hcp Cd, +4.5% shear, axes [0001] and [11-20] | PBEsol+SOC | electronic DOS in a window of about ±0.2 eV centered on the Fermi energy: 0.241 states/eV per atom | average electron speed at the Fermi level: 12.82 10⁵ m/s
AlSb, (110) plane strained biaxially by +3%, remaining dimensions unchanged | PET-MAD-S 1.6 (machine-learned potential) | energy difference ΔE with respect to the unstrained lattice: 19.57 meV per atom | ⟨σ_∥⟩ (tension positive): 3.343 GPa
HfAl2 in I4/mmm | DFT-PBE | electronic DOS in a window of about ±0.2 eV centered on the Fermi energy: 0.442 states/eV per atom | average electron speed at the Fermi level: 5.693 10⁵ m/s
In2AlN3 in P3m1 | DFT-PBE | theoretical bandgap energy: 0.38 eV
NbP in I4_1md | DFT-PBEsol | ρ: 6.621 g/cm3 | average distance from each atom to its closest neighbor: 2.517 angstrom | lattice parameter a: 3.319 angstrom | unit-cell parameter c: 11.28 angstrom | average distance from the Nb site to its 6 nearest neighbors: 2.521 angstrom [experiment: density 6.5 g/cm³ (tetragonal, 298 K), a = 3.34, c = 11.408 Å (β)]
ordered NaI0.75Cl0.25 in Pm-3m | PET-OMAD-S (machine-learned potential) | E_form: -1.45 eV/atom
3R-CuInO2, pressure: 3 GPa | DFT-PBEsol (remark: without LO-TO splitting) | maximum zone-center phonon frequency (no LO-TO splitting): 679 cm⁻¹ [experiment: CuInO2 (3-layer polytype, R-3m) at ambient pressure: highest zone-centre phonon 678 cm⁻¹ (powder, Raman)]
NaSbF6 in Fm-3m, at 6 GPa | DFT-PBEsol (remark: without LO-TO splitting) | maximum zone-center phonon frequency (no LO-TO splitting): 698 cm⁻¹